Computed values

beta-cristobalite SiO2 in I-42d, -1% uniaxial strain along [001] by PET-OMAD-S+D3(BJ) (machine-learned potential) → volume 14 Å³ per atom; vs measured: unstrained SiO2 (P3221): volume = 12.56 Å³/atom (diffraction)
ZrTiN₂ in R3̄m, #166 by r²SCAN → volume 11 Å³ per atom
fluorite-type SnO₂ by PBEsol → volume 11 Å³ per atom; vs measured: SnO2 (P42/mnm): volume = 11.91 Å³/atom (diffraction)
TeSe₃ in R3̄c, #167 by PET-MAD-S 1.6 (machine-learned potential) → volume 25 Å³ per atom
AlN, [112̄0] axis strained uniaxially by +2% by MEAM (force field) → volume 10 Å³ per atom; vs measured: unstrained AlN (P63mc): volume = 10.43 Å³/atom (diffraction)
zinc-blende CdTe in F-43m, +0.5% biaxial strain in the (001) plane by bond-order (force field) → volume 34 Å³ per atom; vs measured: unstrained CdTe (F-43m): volume = 34.01 Å³/atom (diffraction)
alpha-Ti in P63/mmc by r²SCAN → volume 17 Å³ per atom; vs measured: volume = 17.66 Å³/atom (diffraction)
Rb2PtC2 in P-3m1 by MS2 → volume 26 Å³ per atom; vs measured: volume = 26.08 Å³/atom (diffraction)
RuNiGe₂ in P4/mmm, #123 by PBEsol → volume 13 Å³ per atom
rock-salt BaSe, under 1.5 GPa by PBEsol → volume 34 Å³ per atom; vs measured: BaSe (Fm-3m) at ambient pressure: volume = 35.94 Å³/atom (diffraction)
chalcopyrite LiGaTe₂ in I4̄2d, #122, under 0.5 GPa by PBEsol → volume 29 Å³ per atom
B3 BeS by PET-OMat-S (machine-learned potential) → volume 14 Å³ per atom
HgZnSSe in P3m1 by PET-OMAD-S (machine-learned potential) → volume 24 Å³ per atom
Ti₂CSn MAX phase, [0001] axis strained uniaxially by -1% by r²SCAN → volume 15 Å³ per atom
OsTe₂ in Pa3̄, #205 by PBEsol → volume 22 Å³ per atom; vs measured: volume = 21.81 Å³/atom (diffraction)
RuNiSi₂ in P4/mmm, #123 by r²SCAN → volume 12 Å³ per atom
Li₂CaPbO₄ in I4̄2m, #121 by MACE-MPA-0 (machine-learned potential) → volume 13 Å³ per atom
alpha-Ta, +0.75% (001) biaxial strain by optB88-vdW → volume 18 Å³ per atom; vs measured: unstrained Ta (Im-3m): volume = 18.06 Å³/atom (diffraction)
Ti₂Ag in I4/mmm, #139, +3% (001) biaxial strain by PBE → volume 18 Å³ per atom
Na₂HF in P4/mmm, #123 by PBE → volume 14 Å³ per atom
B1 ZrN, under 10 GPa by MS2 → volume 11 Å³ per atom; vs measured: ZrN (Fm-3m) at ambient pressure: volume = 11.99 Å³/atom (diffraction)
Sc₃BSn in Pm3̄m, #221 by PBEsol → volume 20 Å³ per atom; vs measured: volume = 19.10 Å³/atom (diffraction)
layered LiCoO2 in R-3m, +1.2% biaxial strain in the (0001) plane by PBEsol → volume 8 Å³ per atom; vs measured: unstrained LiCoO2 (R-3m): volume = 8.06 Å³/atom (diffraction)
CdZnTe₂ in R3m, #160 by PBEsol → volume 31 Å³ per atom